Calculated properties

Sr2HfZrF12 in C222 by HSE06 hybrid DFT -> calculated smallest direct gap 8.896 eV
RbAgSiCl6 in P312, external pressure of 2 GPa by HSE06 hybrid DFT -> calculated smallest direct gap 4.359 eV, median optical transition energy E_med 11.16 eV
In2Ga3Al2P7 in R3m, +1.5% [1-100] uniaxial strain by HSE06 hybrid DFT -> calculated smallest direct gap 1.869 eV
In3Al3As4P2 in Cm, at 1 GPa by HSE06 hybrid DFT -> calculated smallest direct gap 1.750 eV
ZnN6 in C2 by HSE06 hybrid DFT -> calculated smallest direct gap 5.206 eV, directional harmonic mean hole mass ⟨1/mh*⟩⁻¹ 1.863 m₀
Mg4Sn3S7 in Imm2, external pressure of 0.5 GPa by HSE06 hybrid DFT -> calculated smallest direct gap 1.091 eV
BaCaZr2O6 in P4/mmm by HSE06 hybrid DFT -> calculated smallest direct gap 4.856 eV
Cd3ZnS2Te2 in R3m, +1% isotropic strain within the (0001) plane by HSE06 hybrid DFT -> calculated smallest direct gap 0.997 eV, strain energy per atom 1.613 meV per atom, half-trace of the in-plane stress tensor (compression negative) 0.892 GPa
ordered RuGe0.5Si0.5 in P2_1 by GW (G0W0@PBE) (remark: doubtful) -> calculated smallest direct gap 0.409 eV [expt.: RuGe0.5Si0.5 (alloy, P213): band gap 0.2 eV (electrical transport)]
K6H2ClF3 in Cm by HSE06 hybrid DFT -> calculated smallest direct gap 4.719 eV, Hill shear modulus 12.50 GPa, VRH-averaged elastic modulus E 31.19 GPa, VRH Poisson's ratio 0.247, longitudinal wave velocity of the polycrystalline aggregate 4.287 km/s, transverse acoustic velocity vT in polycrystalline form 2.484 km/s
BiSb3SeTe5, sheet, +4% uniaxial strain in its plane, at right angles to a shortest lattice vector, other dimensions held by HSE06@PBE -> calculated smallest direct gap 1.250 eV
KCoO2 in P6_3/mmc by LDA (VWN) -> calculated smallest direct gap 0.980 eV